First-principles data

We ran DFT (r2SCAN) on tetragonal Al2Ge2Os3Si (P-4n2) (temperature: 300) and found that its lattice thermal conductivity in its best direction at 300 K by the Boltzmann equation in r2SCAN is 2.72 W/(m K), its mean lattice thermal conductivity with one isotope of each element at 300 K by the Boltzmann equation in r2SCAN is 2.51 W/(m K), its share of the heat-carrying phonons' scattering that is by four-phonon collisions at 300 K by the Boltzmann equation in r2SCAN is 15.9 %, its free path beyond which half of the heat is carried at 300 K by the Boltzmann equation in r2SCAN is 48.2 nm, its lattice thermal conductivity along a at 300 K by the Boltzmann equation in r2SCAN is 2.72 W/(m K) and its lattice thermal conductivity along b at 300 K by the Boltzmann equation in r2SCAN is 2.72 W/(m K). We ran DFT (r2SCAN) on orthorhombic ordered Ge0.5Si0.5O2 (Cmmm) (temperature: 300, grain: 20) and found that its lattice thermal conductivity in its best direction at 300 K by the Boltzmann equation in r2SCAN is 68.56 W/(m K), its mean lattice thermal conductivity with one isotope of each element at 300 K by the Boltzmann equation in r2SCAN is 55.04 W/(m K), its share of the heat-carrying phonons' scattering that is by four-phonon collisions at 300 K by the Boltzmann equation in r2SCAN is 2.4 %, its free path beyond which half of the heat is carried at 300 K by the Boltzmann equation in r2SCAN is 63.6 nm, its lattice thermal conductivity along a at 300 K by the Boltzmann equation in r2SCAN is 47.82 W/(m K) and its lattice thermal conductivity along b at 300 K by the Boltzmann equation in r2SCAN is 41.32 W/(m K). We ran r2SCAN+rVV10 on trigonal Al2Mg2S5 (P-3m1) (temperature: 300) and found that its lattice thermal conductivity in its best direction at 300 K by the Boltzmann equation in r2SCAN is 15.39 W/(m K), its mean lattice thermal conductivity with one isotope of each element at 300 K by the Boltzmann equation in r2SCAN is 10.89 W/(m K), its share of the heat-carrying phonons' scattering that is by four-phonon collisions at 300 K by the Boltzmann equation in r2SCAN is 6.0 %, its free path beyond which half of the heat is carried at 300 K by the Boltzmann equation in r2SCAN is 29.5 nm, its lattice thermal conductivity along a at 300 K by the Boltzmann equation in r2SCAN is 15.39 W/(m K) and its lattice thermal conductivity along b at 300 K by the Boltzmann equation in r2SCAN is 15.39 W/(m K). When hexagonal LaO6SbSi (P-6c2) (temperature: 300) is calculated with DFT (r2SCAN), the lattice thermal conductivity in its best direction at 300 K by the Boltzmann equation in r2SCAN is 12.85 W/(m K), the mean lattice thermal conductivity with one isotope of each element at 300 K by the Boltzmann equation in r2SCAN is 12.67 W/(m K), the share of the heat-carrying phonons' scattering that is by four-phonon collisions at 300 K by the Boltzmann equation in r2SCAN is 2.9 %, the free path beyond which half of the heat is carried at 300 K by the Boltzmann equation in r2SCAN is 50.1 nm, the lattice thermal conductivity along a at 300 K by the Boltzmann equation in r2SCAN is 12.85 W/(m K) and the lattice thermal conductivity along b at 300 K by the Boltzmann equation in r2SCAN is 12.85 W/(m K). We ran DFT (r2SCAN) on kesterite-type Cu2SiTe4Zn (temperature: 300) and found that its lattice thermal conductivity in its best direction at 300 K by the Boltzmann equation in r2SCAN is 7.81 W/(m K), its mean lattice thermal conductivity with one isotope of each element at 300 K by the Boltzmann equation in r2SCAN is 7.96 W/(m K), its share of the heat-carrying phonons' scattering that is by four-phonon collisions at 300 K by the Boltzmann equation in r2SCAN is 13.5 %, its free path beyond which half of the heat is carried at 300 K by the Boltzmann equation in r2SCAN is 129.9 nm, its lattice thermal conductivity along a at 300 K by the Boltzmann equation in r2SCAN is 7.81 W/(m K) and its lattice thermal conductivity along b at 300 K by the Boltzmann equation in r2SCAN is 7.81 W/(m K). We ran DFT (r2SCAN) on tetragonal AgAs4GaSi2 (I-4) (temperature: 300, grain: 50) and found that its lattice thermal conductivity in its best direction at 300 K by the Boltzmann equation in r2SCAN is 11.21 W/(m K), its mean lattice thermal conductivity with one isotope of each element at 300 K by the Boltzmann equation in r2SCAN is 10.45 W/(m K), its share of the heat-carrying phonons' scattering that is by four-phonon collisions at 300 K by the Boltzmann equation in r2SCAN is 13.3 %, its free path beyond which half of the heat is carried at 300 K by the Boltzmann equation in r2SCAN is 201.3 nm, its lattice thermal conductivity along a at 300 K by the Boltzmann equation in r2SCAN is 11.21 W/(m K) and its lattice thermal conductivity along b at 300 K by the Boltzmann equation in r2SCAN is 11.21 W/(m K). When tetragonal Ag2CoS4Sn (I-4) (temperature: 300) is calculated with r2SCAN+rVV10 (remark: without scattering by spins), the lattice thermal conductivity in its best direction at 300 K by the Boltzmann equation in r2SCAN is 0.93 W/(m K), the mean lattice thermal conductivity with one isotope of each element at 300 K by the Boltzmann equation in r2SCAN is 0.89 W/(m K), the lattice thermal conductivity along a at 300 K by the Boltzmann equation in r2SCAN is 0.93 W/(m K), the lattice thermal conductivity along b at 300 K by the Boltzmann equation in r2SCAN is 0.93 W/(m K) and the lattice thermal conductivity along c at 300 K by the Boltzmann equation in r2SCAN is 0.81 W/(m K). When triclinic AlBe2CdCuTe5 (P1) (temperature: 300) is calculated with r2SCAN+rVV10, the lattice thermal conductivity in its best direction at 300 K by the Boltzmann equation in r2SCAN is 7.47 W/(m K), the mean lattice thermal conductivity with one isotope of each element at 300 K by the Boltzmann equation in r2SCAN is 7.39 W/(m K), the share of the heat-carrying phonons' scattering that is by four-phonon collisions at 300 K by the Boltzmann equation in r2SCAN is 10.0 %, the free path beyond which half of the heat is carried at 300 K by the Boltzmann equation in r2SCAN is 274.8 nm, the lattice thermal conductivity along a at 300 K by the Boltzmann equation in r2SCAN is 7.17 W/(m K) and the lattice thermal conductivity along b at 300 K by the Boltzmann equation in r2SCAN is 7.23 W/(m K). We ran DFT (r2SCAN) on rhombohedral BO3Rh (R-3c) (temperature: 300) and found that its lattice thermal conductivity in its best direction at 300 K by the Boltzmann equation in r2SCAN is 65.65 W/(m K), its mean lattice thermal conductivity with one isotope of each element at 300 K by the Boltzmann equation in r2SCAN is 63.48 W/(m K), its share of the heat-carrying phonons' scattering that is by four-phonon collisions at 300 K by the Boltzmann equation in r2SCAN is 3.0 %, its free path beyond which half of the heat is carried at 300 K by the Boltzmann equation in r2SCAN is 152.9 nm, its lattice thermal conductivity along a at 300 K by the Boltzmann equation in r2SCAN is 65.65 W/(m K) and its lattice thermal conductivity along b at 300 K by the Boltzmann equation in r2SCAN is 65.65 W/(m K). We ran r2SCAN+rVV10 on tetragonal GeMg2P2Se (I-4m2) (temperature: 300) and found that its lattice thermal conductivity in its best direction at 300 K by the Boltzmann equation in r2SCAN is 18.53 W/(m K), its mean lattice thermal conductivity with one isotope of each element at 300 K by the Boltzmann equation in r2SCAN is 15.48 W/(m K), its share of the heat-carrying phonons' scattering that is by four-phonon collisions at 300 K by the Boltzmann equation in r2SCAN is 10.8 %, its free path beyond which half of the heat is carried at 300 K by the Boltzmann equation in r2SCAN is 47.9 nm, its lattice thermal conductivity along a at 300 K by the Boltzmann equation in r2SCAN is 18.53 W/(m K) and its lattice thermal conductivity along b at 300 K by the Boltzmann equation in r2SCAN is 18.53 W/(m K). When rhombohedral AuGaTi (R3m) (temperature: 300) is calculated with DFT (r2SCAN), the lattice thermal conductivity in its best direction at 300 K by the Boltzmann equation in r2SCAN is 11.42 W/(m K), the mean lattice thermal conductivity with one isotope of each element at 300 K by the Boltzmann equation in r2SCAN is 9.58 W/(m K), the share of the heat-carrying phonons' scattering that is by four-phonon collisions at 300 K by the Boltzmann equation in r2SCAN is 5.3 %, the free path beyond which half of the heat is carried at 300 K by the Boltzmann equation in r2SCAN is 309.3 nm, the lattice thermal conductivity along a at 300 K by the Boltzmann equation in r2SCAN is 8.62 W/(m K) and the lattice thermal conductivity along b at 300 K by the Boltzmann equation in r2SCAN is 8.62 W/(m K). We ran r2SCAN+rVV10 on rhombohedral ordered Sn0.5Ge0.5Te (R3m) (temperature: 300) and found that its lattice thermal conductivity in its best direction at 300 K by the Boltzmann equation in r2SCAN is 2.01 W/(m K), its mean lattice thermal conductivity with one isotope of each element at 300 K by the Boltzmann equation in r2SCAN is 1.83 W/(m K), its share of the heat-carrying phonons' scattering that is by four-phonon collisions at 300 K by the Boltzmann equation in r2SCAN is 17.1 %, its free path beyond which half of the heat is carried at 300 K by the Boltzmann equation in r2SCAN is 7.3 nm, its lattice thermal conductivity along a at 300 K by the Boltzmann equation in r2SCAN is 2.01 W/(m K) and its lattice thermal conductivity along b at 300 K by the Boltzmann equation in r2SCAN is 2.01 W/(m K). We ran r2SCAN+D4 on trigonal ordered Ge2.5Si3.5As (P3m1) (temperature: 300) and found that its lattice thermal conductivity in its best direction at 300 K by the Boltzmann equation in r2SCAN is 67.04 W/(m K), its mean lattice thermal conductivity with one isotope of each element at 300 K by the Boltzmann equation in r2SCAN is 54.65 W/(m K), its share of the heat-carrying phonons' scattering that is by four-phonon collisions at 300 K by the Boltzmann equation in r2SCAN is 7.4 %, its free path beyond which half of the heat is carried at 300 K by the Boltzmann equation in r2SCAN is 271.6 nm, its lattice thermal conductivity along a at 300 K by the Boltzmann equation in r2SCAN is 67.04 W/(m K) and its lattice thermal conductivity along b at 300 K by the Boltzmann equation in r2SCAN is 67.04 W/(m K). When hexagonal BeS4Zn3 (P6_3mc) (temperature: 300) is calculated with DFT (r2SCAN), the lattice thermal conductivity in its best direction at 300 K by the Boltzmann equation in r2SCAN is 19.37 W/(m K), the mean lattice thermal conductivity with one isotope of each element at 300 K by the Boltzmann equation in r2SCAN is 19.04 W/(m K), the share of the heat-carrying phonons' scattering that is by four-phonon collisions at 300 K by the Boltzmann equation in r2SCAN is 8.6 %, the free path beyond which half of the heat is carried at 300 K by the Boltzmann equation in r2SCAN is 242.4 nm, the lattice thermal conductivity along a at 300 K by the Boltzmann equation in r2SCAN is 17.24 W/(m K) and the lattice thermal conductivity along b at 300 K by the Boltzmann equation in r2SCAN is 17.24 W/(m K). We ran DFT (r2SCAN) on LiBO2 (Pca21) and found that its lattice thermal conductivity in its best direction at 300 K by the Boltzmann equation in r2SCAN is 27.63 W/(m K). When Zn2SiO4 (I-42d) (temperature: 300) is calculated with DFT (r2SCAN), the lattice thermal conductivity in its best direction at 300 K by the Boltzmann equation in r2SCAN is 11.02 W/(m K), the mean lattice thermal conductivity with one isotope of each element at 300 K by the Boltzmann equation in r2SCAN is 10.75 W/(m K), the share of the heat-carrying phonons' scattering that is by four-phonon collisions at 300 K by the Boltzmann equation in r2SCAN is 6.2 %, the free path beyond which half of the heat is carried at 300 K by the Boltzmann equation in r2SCAN is 81.0 nm, the lattice thermal conductivity along a at 300 K by the Boltzmann equation in r2SCAN is 10.22 W/(m K) and the lattice thermal conductivity along b at 300 K by the Boltzmann equation in r2SCAN is 10.22 W/(m K). We ran DFT (r2SCAN) on tetragonal O3Pt2Zn (I-4m2) (temperature: 300) and found that its lattice thermal conductivity in its best direction at 300 K by the Boltzmann equation in r2SCAN is 45.65 W/(m K), its mean lattice thermal conductivity with one isotope of each element at 300 K by the Boltzmann equation in r2SCAN is 37.57 W/(m K), its share of the heat-carrying phonons' scattering that is by four-phonon collisions at 300 K by the Boltzmann equation in r2SCAN is 8.1 %, its free path beyond which half of the heat is carried at 300 K by the Boltzmann equation in r2SCAN is 70.4 nm, its lattice thermal conductivity along a at 300 K by the Boltzmann equation in r2SCAN is 45.65 W/(m K) and its lattice thermal conductivity along b at 300 K by the Boltzmann equation in r2SCAN is 45.65 W/(m K). We ran DFT (r2SCAN) on trigonal AlLaO6Te (P312) (temperature: 300) and found that its lattice thermal conductivity in its best direction at 300 K by the Boltzmann equation in r2SCAN is 8.83 W/(m K), its mean lattice thermal conductivity with one isotope of each element at 300 K by the Boltzmann equation in r2SCAN is 8.34 W/(m K), its share of the heat-carrying phonons' scattering that is by four-phonon collisions at 300 K by the Boltzmann equation in r2SCAN is 3.8 %, its free path beyond which half of the heat is carried at 300 K by the Boltzmann equation in r2SCAN is 29.8 nm, its lattice thermal conductivity along a at 300 K by the Boltzmann equation in r2SCAN is 8.83 W/(m K) and its lattice thermal conductivity along b at 300 K by the Boltzmann equation in r2SCAN is 8.83 W/(m K). We ran DFT (r2SCAN) on orthorhombic ordered Hg0.5Zn0.5Te (Pna2_1) and found that its lattice thermal conductivity in its best direction at 300 K by the Boltzmann equation in r2SCAN is 1.04 W/(m K). In the lab, SiC (6H, P63mc) shows a thermal conductivity of 4.9 W/(cm K), or 490 W/(m K) (single crystal, in the basal plane, 300 K, n-type, N impurity 1e17 per cm3, longitudinal heat flow). When 2H-SiC (P63mc) (temperature: 300) is calculated with r2SCAN+rVV10, the lattice thermal conductivity in its best direction at 300 K by the Boltzmann equation in r2SCAN is 515.98 W/(m K), the mean lattice thermal conductivity with one isotope of each element at 300 K by the Boltzmann equation in r2SCAN is 555.48 W/(m K), the share of the heat-carrying phonons' scattering that is by four-phonon collisions at 300 K by the Boltzmann equation in r2SCAN is 1.2 %, the free path beyond which half of the heat is carried at 300 K by the Boltzmann equation in r2SCAN is 987.3 nm, the lattice thermal conductivity along a at 300 K by the Boltzmann equation in r2SCAN is 515.98 W/(m K) and the lattice thermal conductivity along b at 300 K by the Boltzmann equation in r2SCAN is 515.98 W/(m K). When orthorhombic ordered CdTe0.75S0.25 (Pmm2) is calculated with r2SCAN+rVV10, the lattice thermal conductivity in its best direction at 300 K by the Boltzmann equation in r2SCAN is 3.64 W/(m K). When cubic dicalcium germanide (temperature: 300) is calculated with DFT (r2SCAN), the lattice thermal conductivity in its best direction at 300 K by the Boltzmann equation in r2SCAN is 6.50 W/(m K), the mean lattice thermal conductivity with one isotope of each element at 300 K by the Boltzmann equation in r2SCAN is 6.77 W/(m K), the share of the heat-carrying phonons' scattering that is by four-phonon collisions at 300 K by the Boltzmann equation in r2SCAN is 9.0 %, the free path beyond which half of the heat is carried at 300 K by the Boltzmann equation in r2SCAN is 15.1 nm, the lattice thermal conductivity along a at 300 K by the Boltzmann equation in r2SCAN is 6.50 W/(m K) and the lattice thermal conductivity along b at 300 K by the Boltzmann equation in r2SCAN is 6.50 W/(m K). In the lab, GaN (P63mc) shows a thermal conductivity of 2 W/(cm K) (single crystal, 1e+18 carriers per cm³, in the basal plane, 298 K, n-type, laser flash). We ran DFT (r2SCAN) on wurtzite gallium(III) nitride (temperature: 300, grain: 20) and found that its lattice thermal conductivity in its best direction at 300 K by the Boltzmann equation in r2SCAN is 232.34 W/(m K), its mean lattice thermal conductivity with one isotope of each element at 300 K by the Boltzmann equation in r2SCAN is 315.27 W/(m K), its share of the heat-carrying phonons' scattering that is by four-phonon collisions at 300 K by the Boltzmann equation in r2SCAN is 5.7 %, its free path beyond which half of the heat is carried at 300 K by the Boltzmann equation in r2SCAN is 356.9 nm, its lattice thermal conductivity along a at 300 K by the Boltzmann equation in r2SCAN is 229.76 W/(m K) and its lattice thermal conductivity along b at 300 K by the Boltzmann equation in r2SCAN is 229.76 W/(m K). As measured, BiCuS2 (Pnma) has a thermal conductivity of 0.5 W/(m K) (300 K). We ran r2SCAN+rVV10 on emplectite (BiCuS2) (temperature: 300) and found that its lattice thermal conductivity in its best direction at 300 K by the Boltzmann equation in r2SCAN is 4.39 W/(m K), its mean lattice thermal conductivity with one isotope of each element at 300 K by the Boltzmann equation in r2SCAN is 3.10 W/(m K), its share of the heat-carrying phonons' scattering that is by four-phonon collisions at 300 K by the Boltzmann equation in r2SCAN is 15.4 %, its free path beyond which half of the heat is carried at 300 K by the Boltzmann equation in r2SCAN is 73.1 nm, its lattice thermal conductivity along a at 300 K by the Boltzmann equation in r2SCAN is 3.07 W/(m K) and its lattice thermal conductivity along b at 300 K by the Boltzmann equation in r2SCAN is 4.39 W/(m K). When beta-indium monoselenide is calculated with r2SCAN+rVV10, the lattice thermal conductivity in its best direction at 300 K by the Boltzmann equation in r2SCAN is 12.11 W/(m K). When orthorhombic HfO4Sn (Pmn2_1) is calculated with DFT (r2SCAN), the lattice thermal conductivity in its best direction at 300 K by the Boltzmann equation in r2SCAN is 32.36 W/(m K). We ran DFT (r2SCAN) on orthorhombic B2BeC2 (Pmmn) (temperature: 300) and found that its lattice thermal conductivity in its best direction at 300 K by the Boltzmann equation in r2SCAN is 162.35 W/(m K), its mean lattice thermal conductivity with one isotope of each element at 300 K by the Boltzmann equation in r2SCAN is 129.99 W/(m K), its share of the heat-carrying phonons' scattering that is by four-phonon collisions at 300 K by the Boltzmann equation in r2SCAN is 3.5 %, its free path beyond which half of the heat is carried at 300 K by the Boltzmann equation in r2SCAN is 180.8 nm, its lattice thermal conductivity along a at 300 K by the Boltzmann equation in r2SCAN is 41.57 W/(m K) and its lattice thermal conductivity along b at 300 K by the Boltzmann equation in r2SCAN is 162.35 W/(m K). When CuAsTe2 (Pnma) (temperature: 300) is calculated with r2SCAN+rVV10, the lattice thermal conductivity in its best direction at 300 K by the Boltzmann equation in r2SCAN is 1.92 W/(m K), the mean lattice thermal conductivity with one isotope of each element at 300 K by the Boltzmann equation in r2SCAN is 1.27 W/(m K), the share of the heat-carrying phonons' scattering that is by four-phonon collisions at 300 K by the Boltzmann equation in r2SCAN is 16.5 % and the free path beyond which half of the heat is carried at 300 K by the Boltzmann equation in r2SCAN is 11.2 nm. We ran DFT (r2SCAN) on rhombohedral AlCNSi (R3m) (temperature: 300, grain: 2) and found that its lattice thermal conductivity in its best direction at 300 K by the Boltzmann equation in r2SCAN is 278.24 W/(m K), its mean lattice thermal conductivity with one isotope of each element at 300 K by the Boltzmann equation in r2SCAN is 268.92 W/(m K), its share of the heat-carrying phonons' scattering that is by four-phonon collisions at 300 K by the Boltzmann equation in r2SCAN is 1.4 %, its free path beyond which half of the heat is carried at 300 K by the Boltzmann equation in r2SCAN is 232.1 nm, its lattice thermal conductivity along a at 300 K by the Boltzmann equation in r2SCAN is 278.24 W/(m K) and its lattice thermal conductivity along b at 300 K by the Boltzmann equation in r2SCAN is 278.24 W/(m K). When tetragonal CdLaOP (P4/nmm) (temperature: 300) is calculated with DFT (r2SCAN), the lattice thermal conductivity in its best direction at 300 K by the Boltzmann equation in r2SCAN is 7.51 W/(m K), the mean lattice thermal conductivity with one isotope of each element at 300 K by the Boltzmann equation in r2SCAN is 6.04 W/(m K), the share of the heat-carrying phonons' scattering that is by four-phonon collisions at 300 K by the Boltzmann equation in r2SCAN is 10.0 %, the free path beyond which half of the heat is carried at 300 K by the Boltzmann equation in r2SCAN is 24.5 nm, the lattice thermal conductivity along a at 300 K by the Boltzmann equation in r2SCAN is 7.51 W/(m K) and the lattice thermal conductivity along b at 300 K by the Boltzmann equation in r2SCAN is 7.51 W/(m K). We ran DFT (r2SCAN) on rhombohedral C10MgSi10 (R3m) (temperature: 300) and found that its lattice thermal conductivity in its best direction at 300 K by the Boltzmann equation in r2SCAN is 135.10 W/(m K), its mean lattice thermal conductivity with one isotope of each element at 300 K by the Boltzmann equation in r2SCAN is 122.58 W/(m K), its share of the heat-carrying phonons' scattering that is by four-phonon collisions at 300 K by the Boltzmann equation in r2SCAN is 4.9 %, its free path beyond which half of the heat is carried at 300 K by the Boltzmann equation in r2SCAN is 90.8 nm, its lattice thermal conductivity along a at 300 K by the Boltzmann equation in r2SCAN is 135.10 W/(m K) and its lattice thermal conductivity along b at 300 K by the Boltzmann equation in r2SCAN is 135.10 W/(m K). We ran DFT (r2SCAN) on ThNiSn (F-43m) (temperature: 300) and found that its lattice thermal conductivity in its best direction at 300 K by the Boltzmann equation in r2SCAN is 6.58 W/(m K), its mean lattice thermal conductivity with one isotope of each element at 300 K by the Boltzmann equation in r2SCAN is 6.68 W/(m K), its share of the heat-carrying phonons' scattering that is by four-phonon collisions at 300 K by the Boltzmann equation in r2SCAN is 7.0 %, its free path beyond which half of the heat is carried at 300 K by the Boltzmann equation in r2SCAN is 28.9 nm, its lattice thermal conductivity along a at 300 K by the Boltzmann equation in r2SCAN is 6.58 W/(m K) and its lattice thermal conductivity along b at 300 K by the Boltzmann equation in r2SCAN is 6.58 W/(m K).